Calculated properties

Compound, Symmetry, System, Functional, Remark, Result, expt.
Cu2AlGaS4, I-4, "neutral Cu-on-Al antisite, 32-atom cell, from the pure elements", PBE+D3(BJ), doubtful: it includes the strain energy of another functional's geometry, E_form 2.43 eV, -
TaGaP, P-62m, -, DFT (PBEsol), -, density of electronic states g(E) within roughly 0.4 eV on either side of the Fermi level 0.479 states/eV per atom, -
Pt2Ni2GeSi3, Pm, -, r2SCAN+rVV10, -, density of electronic states g(E) within roughly 0.4 eV on either side of the Fermi level 0.235 states/eV per atom, -
HfZrO4, P21, -, DFT (PBE), doubtful: it includes the strain energy of another functional's geometry, formation energy per atom -3.50 eV atom⁻¹, -
Sc3InN4, P-43m, -, PBE0, doubtful: it includes the strain energy of another functional's geometry, alloy formation enthalpy from the F-43m parent compounds ScN and InN -6.727 meV atom⁻¹, -
Si2CGe, P3m1, -, DFT (PBEsol), -, density of electronic states g(E) within roughly 0.4 eV on either side of the Fermi level 0.229 states/eV per atom, -
alpha-cristobalite GeO2, P41212, "(001) facet, 9.1 Å thick layer", DFT (r2SCAN), -, IP 8.48 eV, -
Sc2GaAlO6, R3, "Zr-for-Sc substitution (Zr_Sc) (site 2 of 2), 1/8 substitution", DFT (LDA), doubtful: it includes the strain energy of another functional's geometry, substitution energy 2.70 eV, -
Sc2Ge2Te5, P-3m1, "neutral Ge interstitial, 36-atom cell, from the pure elements", rev-vdW-DF2, doubtful, E_form 1.09 eV, -
VCrAs2, Pmc21, "(010) surface, 18.5 Å film", DFT (LDA), -, surface energy 2.63 J/m², -
TiCr2Mo3N6, P-31m, -, revTPSS, -, magnetic moment 0.22 μB/atom, -
Heusler Co2MnSi, Fm-3m, "(110) surface, 3.9 Å film", DFT (LDA), -, density of electronic states g(E) within roughly 0.2 eV on either side of the Fermi level 0.995 states/eV per atom; maximum spin magnetic moment on a single atom 3.010 Bohr magnetons, -
ferrite (Fe), -, "(001) facet, 18.4 Å thick layer", DFT (PBE), -, magnetic moment 2.38 μB/atom, -
MgGeBr6, R3, "isolated sheet, 2-layer", PBE+D3(BJ), doubtful, directionally averaged hole effective mass (harmonic mean) 0.996 mₑ, -
Sc4InN5, C2/m, "neutral missing N atom (v_N) (next to 2 In and 4 Sc), pure-element reservoirs, 30-atom supercell", DFT (PBE), -, E_form 2.14 eV, -
Mg6SeTe5, P-3m1, "(10-10) facet, 3.6 Å thick layer", PET-MAD-S 1.6+D3(BJ) (machine-learned potential), -, surface energy 0.58 J/m², -
GaAlPAs, P3m1, "(11-20) facet, 5.9 Å thick layer", DFT (r2SCAN), -, surface energy 0.83 J/m², -
HfSnS4, P21, "(100) facet, 18.6 Å thick layer", DFT (r2SCAN), -, CBM depth below vacuum 5.88 eV, -
Ta2NbRu9, Cmmm, -, DFT (PBEsol), -, density of electronic states g(E) within roughly 0.4 eV on either side of the Fermi level 1.084 states/eV per atom, -
Si-XII, -, -, DFT (PBEsol), -, V/N 17.8 Å3/atom, "Si (Fd-3m): volume 20.02 Å³/atom (300 K, diffraction)"
InAl3AsBi3, Cm, "(010) facet, 8.9 Å thick layer", hybrid DFT (HSE06), -, calculated minimum direct energy gap 1.410 eV, -
GeSiO4, P21/c, -, HSE06@PBE, -, calculated band gap Eg 4.96 eV, -
Bi3TeSe2, P-3m1, "P-for-Se substitution (P_Se) (site 2 of 2), x_P = 8.33%", PBE+D3(BJ), -, lattice parameter a 4.242 Å; lattice constant c 23.14 Å; mean distance between the dopant and its 3 nearest neighbours 2.744 Å; per-atom volume change ΔV/V0 -1.227 %, -
Si3C2Ge, I-4m2, "(100) facet, 9.8 Å thick layer", DFT (PBEsol), -, average nearest-neighbor distance 1.955 Å; geometric slab thickness excluding atomic radii 9.537 Å; shortest interatomic distance d_min 1.807 Å, -